Simulation summary

* Ti2CN (space group Pmmn, orthorhombic), neutral C vacancy defect (Vac_C), cell size N_atoms = 32: DFT (r2SCAN) electronic DOS in a window of about ±0.4 eV centered on the Fermi energy 0.311 states/eV per atom
* ordered SnS1.5Se0.5 (space group P3m1, trigonal), P-for-Se substitution (P_Se), 1 out of 4: PBE+D3(BJ) energy of substitution 1.80 eV
* TiCoNi2Al2 (space group Amm2), (010) surface, 6.2 Å film: DFT-LDA electronic DOS in a window of about ±0.2 eV centered on the Fermi energy 0.674 states/eV per atom
* Ni6PtFe (space group P4/mmm, tetragonal): DFT (PBEsol) electronic DOS in a window of about ±0.4 eV centered on the Fermi energy 1.229 states/eV per atom, spin polarisation near the Fermi level -46.06 %, largest atomic spin magnetic moment 2.796 μ_B
* ordered Ta0.25Nb0.75C (space group P-6m2, hexagonal), Sb-for-Nb substitution (Sb_Nb) (site 2 of 2), 1 out of 12: DFT (PBE) (remark: doubtful: it includes the strain energy of another functional's geometry) energy of substitution 5.73 eV
* AlGaInAs3(010) surface (space group Cm, monoclinic), slab thickness = 4.2 Å: PBE+D3 CBM depth below vacuum 3.40 eV
* AlNbN2(11-20) surface (space group P-3m1, trigonal), slab thickness = 7.2 Å: DFT-LDA electronic DOS in a window of about ±0.2 eV centered on the Fermi energy 0.344 states/eV per atom
* CdIn2O4 (cadmium indate) (space group I41/amd, tetragonal), Ga-for-Cd substitution (Ga_Cd), 1 out of 4: MACE-MPA-0 (machine-learned potential) energy of substitution -0.67 eV
* InTe (indium monotelluride) (space group C2/m, monoclinic), (110) face, slab thickness = 16.6 Å: DFT (PBE) (remark: doubtful: it includes the strain energy of another functional's geometry) specific surface energy 0.10 J/m^2
* L21 ZnNi2Ge, neutral antisite Ni on the Zn sublattice (Ni_Zn), cell size N_atoms = 32: WC electronic DOS in a window of about ±0.4 eV centered on the Fermi energy 0.546 states/eV per atom
* GaSe (gallium selenide) (space group P-6m2, hexagonal), two-dimensional (2D) nanosheet, 2L: HSE06@PBE calculated minimum direct energy gap 2.273 eV; vs experiment: bulk GaSe (P-6m2): smallest direct gap = 2.13 eV (10 K, quoted from Cingolani 1988)
* MoW2N3 (space group P-6m2, hexagonal), Ta-for-W substitution (Ta_W), 1 out of 8: MACE-MPA-0 (machine-learned potential) energy of substitution -1.51 eV